| formula | symmetry | system | expt. | method | remark | result |
|---|---|---|---|---|---|---|
| Ag2Ba | #191 | (11-20) facet, t_film = 14.4 Å | - | DFT (r2SCAN) | - | density of states within about 0.2 eV of the Fermi energy 0.341 states/eV per atom |
| Pt15Sc8Zn | #5 | - | - | rev-vdW-DF2 | - | density of states within about 0.4 eV of the Fermi energy 0.281 states/eV per atom |
| InLaZn | #157 | Cd_Zn center (next to 3 In and 6 La), 1-in-9 replacement | - | PET-OMAD-S (machine-learned potential) | - | energy of substitution 0.2 eV |
| AgCa3Pd2 | #123 | neutral V_Pd center, 24 atoms per supercell | - | DFT (r2SCAN) | - | density of states within about 0.4 eV of the Fermi energy 0.416 states/eV per atom |
| AlSc2Zn3 | #194 | - | - | DFT-PBEsol | - | density of states within about 0.4 eV of the Fermi energy 0.778 states/eV per atom |
| MgZn3S4 | Pmm2 | Se substituting for S (next to 2 Mg and 2 Zn), 1 in 16 | - | DFT (LDA) | doubtful: it includes the strain energy of another functional's geometry | energy of substitution 0.6 eV |
| MgO5Si2 | #63 | - | - | r2SCAN+D3(BJ)-ATM | - | average electron effective mass 0.45 m0 |
| BaGa3Mg | #119 | (100) facet, t_film = 9.0 Å | - | DFT-PBEsol | - | density of states within about 0.2 eV of the Fermi energy 0.483 states/eV per atom |
| GePtSi2Zr2 | #31 | - | - | DFT (r2SCAN) | - | atomic volume 17 Å3/atom |
| Co3RuV4 | #229 | - | - | DFT (r2SCAN) | - | calculated density 8.043 g cm⁻³; avg. NN distance rNN 2.528 angstrom; unit cell dimension a 5.837 angstrom; mean bond length at the Ru site for 8-fold coordination 2.528 angstrom; mean bond length at the Co site for 8-fold coordination 2.528 angstrom |
| CuNi2GeO6 | R3 | - | - | DFT-PBEsol | doubtful | density of states within about 0.4 eV of the Fermi energy 0.496 states/eV per atom; near-EF spin polarization 38.68 %; maximum local spin moment 1.067 μ_B |
| Si2Sb2Te3S3 | P1 | - | - | HSEsol | doubtful: it includes the strain energy of another functional's geometry | E_mix (ref. SiSbTe3 and SiSbS3, both R-3) 15.59 meV atom⁻¹ |
| Na2TiNi2S4 | C2/m | - | - | SevenNet-0 (machine-learned potential) | - | bulk modulus 48 GPa |
| Cd2Pb4Se5Te | #164 | (10-10) facet, t_film = 11.0 Å | - | DFT-PBEsol | - | electron affinity χ 4.4 eV |
| AlCu2Ta | #123 | (110) facet, t_film = 8.1 Å | - | hybrid DFT (HSE06) | - | theoretical VBM–CBM gap 0.0 eV |
| W | Im-3m | - | volume 15.85 Å³/atom (298 K, diffraction) | DFT-PBEsol | - | atomic volume 16 Å3/atom |
| Co2PtW | #119 | (100) facet, t_film = 7.3 Å | - | DFT (r2SCAN) | - | avg. NN distance rNN 2.564 angstrom; slab thickness d between the centres of the outermost atoms 5.719 angstrom; smallest interatomic separation 2.526 angstrom |
| Mg2RhZr | #99 | (110) facet, t_film = 6.9 Å | - | rMS-RPBEl | - | theoretical VBM–CBM gap 0.0 eV |
| silver indium ditelluride | #122 | - | formation enthalpy -0.3187 eV/atom | DFT (LDA) | doubtful: it includes the strain energy of another functional's geometry | formation energy -0.2 eV/atom |
| Co4LaY | #47 | Ni_Co center (site 2 of 2), 1-in-16 replacement | - | TASK | - | density of states within about 0.4 eV of the Fermi energy 0.658 states/eV per atom; near-EF spin polarization -38.17 %; total magnetic moment per cell 18.13 μ_B; maximum local spin moment 1.581 μ_B |
| Al2GaP3 | #157 | (10-10) facet, t_film = 11.6 Å | - | hybrid DFT (HSE06) | - | theoretical direct band gap 2.506 eV |
| LaPtSi2 | #63 | neutral V_La center, 32 atoms per supercell | - | DFT (r2SCAN) | - | mean radial shift ⟨Δr⟩ of the defect's first neighbours (negative if inward) -0.013 angstrom; maximum displacement of a host atom from its unrelaxed position 0.090 angstrom |
| Cs4TeHI | I4mm | (100) surface, 5.6 Å film | - | hybrid DFT (HSE06) | - | theoretical VBM–CBM gap 2.4 eV |
| CuIrTi4 | - | (110) surface slab, thickness ≈ 8 Å, Au substituted for the outermost Cu | - | BEEF-vdW | doubtful | electron work function 4.3 eV |
| Ta2W4CN5 | P3m1 | neutral C vacancy, 48-atom cell, from the pure elements | - | hybrid DFT (HSE06) | doubtful: it includes the strain energy of another functional's geometry | ΔEf 1.5 eV |
| BaSrSi | F-43m | - | - | B3PW91 | - | theoretical widest band gap in the vicinity of the Fermi level 1.002 eV; theoretical E_gap (HOMO-LUMO) 1.002 eV |
| H6LiNa2Rh | #164 | Cd_Na center, 1-in-6 replacement | - | DFT (r2SCAN) | doubtful | mean dopant-site bond length (CN = 9) 2.459 angstrom |
| BaCuAs | P63/mmc | neutral Ba vacancy, 24-atom cell, from the pure elements | - | DFT (r2SCAN) | doubtful | ΔEf 3.8 eV |
| ordered Sn0.3Ge0.4Si0.3 | #44 | Ga_Sn center (site 2 of 3), 1-in-9 replacement | - | DFT (r2SCAN) | - | unit cell dimension a 4.123 angstrom; b 4.120 angstrom; lattice parameter c 29.43 angstrom; mean dopant-site bond length (CN = 4) 2.434 angstrom; ΔV/V (per-atom volumes) -1.598 % |
| YSI | Pmmn | - | - | SevenNet-0+D3(BJ) (machine-learned potential) | - | atomic volume 33 Å3/atom |
| YZrP2 | R-3m | (10-10) surface, 5.5 Å film | - | DFT-PBEsol | - | surface energy σ 2.1 J m⁻² |
| La6In2NF | Fm-3m | Ge substituting for In, 1 in 8 | - | DFT-PBEsol | - | density of states within about 0.4 eV of the Fermi energy 0.740 states/eV per atom |